Relaxed structures from a DFT study of ZnTe (F-43m) with N on 6.25% of the Te sites (1.1×10²¹ cm⁻³); periodic array of neutral dopants, at the undoped r2SCAN+rVV10 lattice

They can include metastable forms, forms that only their symmetry keeps from distorting, and reference structures, such as a clean host or a free molecule. Many lattices were held, and may come from another functional.

A doped cell (Zn16NTe15), relaxed in r2SCAN on the undoped crystal's lattice:
{"group": "I-43m", "cell": {"a": 12.163}, "sites": [["N", "2a", 0, 0, 0], ["Te", "6b", 0, 0, 0.5], ["Te", "24g", 0.0022, 0.243, 0.757], ["Zn", "8c", 0.0944, 0.0944, 0.9056], ["Zn", "24g", 0.126, 0.3715, 0.6285]]}
